r2SCAN0 run on rhombohedral titanium trifluoride finished: volume = 14 Å³ per atom [observed: volume = 14.53 Å³/atom (diffraction)]